Simulation summary

When ruthenium on the niobium site (5-fold site) in Nb5Ba2O9 [P4/mmm, No. 123] (site fraction 1/10) is calculated with r2SCAN+SOC, the DOS near EF (about ±0.4 eV) is 0.200 states/eV per atom.
When Al2GaPSb2 [P3m1, No. 156] is calculated with CAM-B3LYP, the calculated max. energy gap near EF is 3.408 eV and the calculated energy separation between the highest filled and lowest empty states is 3.408 eV.
When Ba2Li4As3P [Amm2, No. 38] is calculated with DFT (PBEsol), the vt (polycrystal) is 2.902 km/s and the θD^el is 344.0 K.
We ran r2SCAN+rVV10 on nickel on the platinum site (site 1 of 2) in Pt2IrLa3 [C2/m, No. 12] (site fraction 1/12) and found that its DOS near EF (about ±0.4 eV) is 0.588 states/eV per atom.
We ran HSE06 hybrid DFT on As substituting for Se (site 2 of 3) in SrSn4Se5 [C2/m] (1 in 15) (remark: doubtful: the cells may differ in a second way, such as a distortion that only some of them made, so their differences needn't come from the stated change) and found that its calculated max. energy gap near EF is 0.449 eV.
We ran r2SCAN meta-GGA on a neutral interstitial hydrogen atom in AuCo4Nb [F-43m, No. 216] (supercell size: 24 atoms) and found that its DOS near EF (about ±0.4 eV) is 0.886 states/eV per atom, its near-EF spin polarization is -47.46 %, its total spin moment per cell is 23.36 Bohr magnetons and its max. atomic spin moment ms is 1.832 Bohr magnetons.
We ran rVV10 on lanthanum on the hafnium site (next to 6 Se) in SnHf2Se4Te2 [P3m1, No. 156] (site fraction 1/8) and found that its DOS near EF (about ±0.4 eV) is 0.301 states/eV per atom.
In the lab, undoped MoSe2 (P63/mmc) shows a band gap of 1.09 eV (indirect, bulk). We ran M06 on nickel on the molybdenum site in 2H-molybdenum(IV) selenide [P63/mmc, No. 194] (site fraction 1/8) (remark: doubtful) and found that its calculated max. energy gap near EF is 0.775 eV and its calculated energy separation between the highest filled and lowest empty states is 0.775 eV.
When NiBaO2(100) surface [Cmcm, No. 63] (8.4 Å thick film) is calculated with r2SCAN meta-GGA, the surface energy per unit area is 1.4 J m-2.
We ran DFT-LDA on Ga substituting for In (4-fold site) in CaMnIn4S8 [R3m] (1 in 8) (remark: not the ground state) and found that its DOS near EF (about ±0.4 eV) is 0.148 states/eV per atom, its near-EF spin polarization is 73.06 %, its total spin moment per cell is 9.761 Bohr magnetons and its max. atomic spin moment ms is 4.388 Bohr magnetons.
We ran r2SCAN meta-GGA on palladium on the platinum site in L12 Pt3Mn [Pm-3m, No. 221] (site fraction 1/24) (remark: doubtful: it includes the strain energy of another functional's geometry) and found that its substitution energy E_sub is 0.2 eV.
When a slab cut parallel to the (10-10) plane of ZnRuLa (~12 Å thick, indexed on the ordered crystal's axes) is calculated with HSE06 hybrid DFT, the work function is 2.8 eV.
When a neutral P vacancy (site 4 of 4) in In6AlP7 [Cm] (28-atom cell, from the pure elements) is calculated with HSE06 hybrid DFT (remark: doubtful: it includes the strain energy of another functional's geometry), the formation enthalpy is 3.6 eV.
When a neutral V vacancy (15-fold site) in V3C [Pmmn] (32-atom cell, C-rich) is calculated with DFT (PBEsol), the formation enthalpy is 3.1 eV.
When the (010) surface of TiPtSi2 [Pmn21] (11.1 Å film) is calculated with r2SCAN+SOC (remark: doubtful: it includes the strain energy of another functional's geometry), the surface energy per unit area is 1.6 J m-2.
We ran SCAN on molybdenum mononitride [P63/mmc, No. 194] and found that its DOS near EF (about ±0.4 eV) is 0.404 states/eV per atom.
We ran r2SCAN meta-GGA on Rb4CsBr5(010) surface [Immm, No. 71] (10.4 Å thick film) and found that its surface energy per unit area is 0.1 J m-2.
We ran DFT (PBEsol) on Ga3PtSr3Ge2(10-10) surface [P-62m, No. 189] (6.2 Å thick film) and found that its work function is 3.0 eV.
Experiment gives CoMnGe (P63/mmc) an ordered moment of 2.4 μB (hexagonal Ni2In-type, for Mn, NMR). We ran HISS on CoMnGe [P63/mmc, No. 194] and found that its DOS near EF (about ±0.4 eV) is 0.236 states/eV per atom, its near-EF spin polarization is -19.81 % and its max. atomic spin moment ms is 3.900 Bohr magnetons.
When the (100) facet of dirhodium trioxide(II) (14.5 Å thick film) is calculated with DFT (PBEsol), the surface energy per unit area is 1.5 J m-2.
When Sn2PtS6 [R-3] is calculated with PET-OMat-S+D3(BJ) (machine-learned potential) (remark: doubtful: it relaxed to a cell whose proportions differ from the given one's by over 8%; without LO-TO splitting), the top zone-centre optical mode is 332 cm^-1.
We ran DFT-LDA on a neutral antimony monovacancy in AlGa3P3Sb [R3m, No. 160] (supercell size: 32 atoms) (remark: doubtful) and found that its total spin moment per cell is 0.913 Bohr magnetons and its max. atomic spin moment ms is 0.199 Bohr magnetons.
We ran optB88-vdW on AlZnRhIr [F-43m, No. 216] and found that its bulk modulus B is 199 GPa.
When a neutral N interstitial in Hf6FeGe2 [P31m] (27-atom cell) is calculated with DFT (PBEsol), the DOS near EF (about ±0.4 eV) is 0.794 states/eV per atom.